According to PBEsol+DMFT, CuZnCa2O4 in No. 65 has a largest persistent d-electron local moment in the paramagnet of 0.043 Bohr magnetons, a maximum instantaneous local moment of a d shell of 0.675 Bohr magnetons and a mass enhancement m*/m of 1.171.
As measured, Bi3S3O2 (I4/mmm) at ambient pressure has a volume of 20.31 Å³/atom (diffraction). According to rev-vdW-DF2, Bi3S3O2 in I4/mmm (at 3 GPa) has an atomic volume of 20.0 Å^3/atom.
At the r²SCAN level, Na3TeF in No. 221 (biaxial ε_∥ = +1.5%, (001) plane) shows a conduction-band effective mass of 0.26 m_0.
At the r²SCAN level, tetragonal Pb3O4 (+2% biaxial strain parallel to (100), zero out-of-plane strain) shows a conduction-band effective mass of 0.41 m_0.
According to HSE, BiIn in No. 129 (-3.6% biaxial strain parallel to (100), zero out-of-plane strain) has a calculated bandgap of 0.00 eV.
At the PET-MAD-S 1.6 (machine-learned potential) level, Pb4STe3 in No. 166 (biaxial ε_∥ = +1.5%, (0001) plane) shows an atomic volume of 33.2 Å^3/atom.
At the MACE-MPA-0 (machine-learned potential) level, KFeO6Cl in P312 (at 5 GPa) (remark: doubtful: it relaxed to a cell whose proportions differ from the given one's by over 8%) shows an atomic volume of 13.4 Å^3/atom.
At the PET-OMat-S (machine-learned potential) level, In9Al3O2 in P-3m1 shows a lowest zone-centre optic mode frequency (negative when imaginary) of -38.45 1/cm.
According to HSE, NiPtZr2Ge2 in No. 160 has a conduction-band effective mass of 0.95 m_0.
According to GGA-PBEsol, PuPd2Si2 in I4/mmm has a unit-cell parameter a of 4.022 Å, a c-axis length of 10.25 Å, a calculated density of 10.28 g cm⁻³, a mean nearest-neighbor separation of 2.526 Å, a d_min(Si–first shell) of 2.329 Å and a longest Si–neighbour distance in the first coordination sphere of 2.449 Å.
According to r²SCAN, SnTiBa2S6 in No. 99 (biaxial ε_∥ = -2.4%, (001) plane) has a unit-cell parameter a of 6.553 Å, a c-axis length of 5.989 Å, a calculated density of 4.091 g cm⁻³, a mean nearest-neighbor separation of 2.509 Å, a d_min(Ti–first shell) of 2.212 Å and a longest Ti–neighbour distance in the first coordination sphere of 2.399 Å.
According to GGA-PBEsol, CuRb2Po2 in No. 72 (biaxial ε_∥ = +1%, (001) plane) has an atomic volume of 39.3 Å^3/atom.
At the HISS level, V3TaTi2C4 in No. 164 (under an applied pressure of 8 GPa) (remark: doubtful: the cell isn't fully relaxed) shows an atomic volume of 11.0 Å^3/atom.
According to MACE-MPA-0 (machine-learned potential), Zn2AuBaSi in No. 107 has an atomic volume of 22.0 Å^3/atom.
At the GGA-PBEsol level, NbTa5 in No. 164 ([0001] axis strained uniaxially by +1.5%) shows an atomic volume of 17.7 Å^3/atom.
At the WC level, WMnP2 in No. 194 (remark: doubtful: it includes the strain energy of another functional's geometry) shows a formation enthalpy of -0.56 eV per atom.
According to GGA-PBEsol, AlInNa2Te4 in No. 82 (remark: without LO-TO splitting) has a highest optical phonon frequency at Γ of 318 1/cm.
According to PET-MAD-S 1.6 (machine-learned potential), AlGaSc3Sb5 in No. 44 has an atomic volume of 33.1 Å^3/atom.
According to RPA@r2SCAN, MoHfS2Te2 in No. 187 (remark: doubtful: it includes the strain energy of another functional's geometry) has a formation enthalpy of -0.97 eV per atom.
At the MACE-MPA-0 (machine-learned potential) level, Fe5Hf4Sc in No. 123 shows a G_VRH of 82.59 GPa, a modulus of elasticity (Hill average) of 208.3 GPa, an elastic stiffness constant C11 of 278.3 GPa, an elastic stiffness constant C12 of 78.31 GPa, an elastic stiffness constant C13 of 78.11 GPa and an elastic stiffness constant C33 of 281.5 GPa.
At the rVV10 level, C20H17N3O3 in No. 1 (under an applied pressure of 2 GPa) shows a calculated smallest direct gap of 2.870 eV.
At the evGW0@r2SCAN level, Y6ScInN8 in P2/m (+1.6% uniaxial strain along [100]) shows a calculated bandgap of 1.08 eV.
According to r²SCAN, WMoTa2N2 in No. 11 has a formation enthalpy of -0.86 eV per atom.
At the GGA-PBEsol level, Os2Y2CGe2 in No. 12 shows a density of states within about 0.2 eV of the Fermi energy of 0.369 states/eV per atom.